Simulation summary

DFT-PBEsol gives TaW4Ir5 [P4/mmm] a lowest zone-center optical phonon frequency (negative if imaginary) of 52.76 1/cm.
DFT-PBEsol predicts that orthorhombic HgMg<sub>3</sub>Te<sub>4</sub> [Pmm2, orthorhombic] has an orientationally averaged effective hole mass (harmonic average) of 0.536 m_e, a shear modulus (VRH average) of 12.09 GPa, a Young's modulus E in the Hill approximation of 32.77 GPa, a max. Γ phonon freq. (computed cell) of 271.8 1/cm, a polycrystalline Poisson's ratio ν (Hill average) of 0.355 and an aggregate compressional wave velocity V<sub>P</sub> of 3.333 km s⁻¹.
rVV10 predicts that W substituting for Si in orthorhombic SiS2 [Ibam] (1 in 16) has a ΔE<sub>sub</sub> of 2.44 eV.
DFT-PBEsol predicts that triclinic Ni<sub>4</sub>PdSn [P-1, triclinic] has an average DOS within approximately ±0.4 eV of the Fermi level of 1.401 states/eV per atom.
DFT-HSE06 gives La2Rh4Ge3Si [P-4m2] an average DOS within approximately ±0.4 eV of the Fermi level of 0.449 states/eV per atom.
DFT-PBEsol gives the (010) surface plane of monoclinic strontium orthogermanate (Sr<sub>2</sub>GeO<sub>4</sub>) [P2<sub>1</sub>/m, monoclinic] (14.6 Å film) a conduction band minimum below the vacuum level of 2.60 eV.
DFT-r2SCAN predicts that the tetragonal Pd<sub>6</sub>SnTe<sub>2</sub> (100) surface [I4mm, tetragonal] (4.0 Å film) has an average DOS within approximately ±0.2 eV of the Fermi level of 0.561 states/eV per atom.
TASK gives a neutral N interstitial in Sc3GaAl2N6 [Pm] (24-atom cell) a computed widest gap in the density of states around E<sub>F</sub> of 1.096 eV and a computed HOMO-LUMO gap of 0.000 eV.
DFT-r2SCAN predicts that a Sb atom occupying a Mo lattice site (SbMo) (8-fold site) in a sheet of MoSTe (1 in 12) has a lattice parameter a of 3.416 Å, a lattice parameter b of 5.912 Å, a vertical height h between the lowest and highest atoms of 3.705 Å, a mean dopant–neighbour distance over the 2 closest atoms of 2.541 Å and a relative change in area per atom of 3.329 %.
TM gives the orthorhombic CsRbPdSe<sub>2</sub> (010) surface [Imm2, orthorhombic] (7.6 Å film) an ionization potential (IP) of 3.68 eV.
DFT (LDA) predicts that the (110) surface of ScHfRhZn [P4mm] (4.6 Å film) has an average DOS within approximately ±0.2 eV of the Fermi level of 0.963 states/eV per atom.
DFT (LDA) gives a neutral In-on-P antisite (InP) (site 2 of 5) in trigonal In<sub>5</sub>AlP<sub>5</sub>Sb [P3m1, trigonal] (48-atom cell) a M<sub>tot</sub> per cell of 0.000 μB and a maximum local spin moment of 0.000 μB.
HSE12s gives the rhombohedral LaNiCuGa (11-20) surface [R3m, rhombohedral] (10.5 Å film) a computed band gap of 0.00 eV.
DFT-HSE06 predicts that a neutral C monovacancy (VC) (site 1 of 3) in triclinic GeSi<sub>2</sub>C<sub>2</sub>Sn [P1, triclinic] (24-atom cell) has a computed HOMO-LUMO gap of 0.192 eV.
AK13 predicts that B at the Cu position in delafossite CuO2Sc [No. 166] (1 in every 13 substituted) has a computed widest gap in the density of states around E<sub>F</sub> of 2.682 eV and a computed HOMO-LUMO gap of 0.000 eV. In experiments on undoped CuO2Sc (3-layer polytype, R-3m), the optical gap is 3.88 eV (powder, UV-vis absorption spectra).
r²SCAN+rVV10 predicts that a Pb atom occupying a Ga lattice site (PbGa) (site 4 of 5) in trigonal In<sub>3</sub>Ga<sub>5</sub>Se<sub>8</sub> [P3m1, trigonal] (1 in 15) (remark: doubtful) has a M<sub>tot</sub> per cell of 0.333 μB and a maximum local spin moment of 0.046 μB.
DFT-PBEsol gives PdPt2NiGe2 [P3m1] a computed band gap of 0.00 eV.
r²SCAN-L predicts that NbW3Se5Te3 [Cm] has an average DOS within approximately ±0.4 eV of the Fermi level of 0.433 states/eV per atom.
DFT (LDA) predicts that an In atom occupying a Cd lattice site (InCd) (next to 1 S and 3 Se) in trigonal Mg<sub>2</sub>Cd<sub>2</sub>S<sub>3</sub>Se [P3m1, trigonal] (1 in 8) has a computed widest gap in the density of states around E<sub>F</sub> of 1.264 eV and a computed HOMO-LUMO gap of 0.000 eV.
r²SCAN+D3(BJ)-ATM predicts that a neutral B interstitial in Ag7Cu2 [C2/m] (36-atom cell) has an average DOS within approximately ±0.4 eV of the Fermi level of 0.255 states/eV per atom.
DFT-r2SCAN predicts that triclinic CuAg<sub>3</sub>Bi<sub>2</sub>O<sub>8</sub> [P-1, triclinic] has an average DOS within approximately ±0.4 eV of the Fermi level of 0.365 states/eV per atom and a mixing enthalpy with respect to I41/a Cu<sub>2</sub>BiO<sub>4</sub> and I41/a Ag<sub>2</sub>BiO<sub>4</sub> of 3.640 meV/atom.
DFT-HSE06 predicts that the tetragonal Pt<sub>2</sub>Ni (001) surface [I4/mmm, tetragonal] (22.0 Å film) (remark: doubtful) has a WF of 5.65 eV.
DFT-HSE06 predicts that the tetragonal MgAl<sub>2</sub>GeN<sub>4</sub> (100) surface [I-42m, tetragonal] (4.5 Å film) has a computed lowest direct bandgap of 0.174 eV.
HISS gives the monoclinic HgZn<sub>2</sub>SSe<sub>2</sub> (010) surface [Cm, monoclinic] (6.0 Å film) an ionization potential (IP) of 6.54 eV.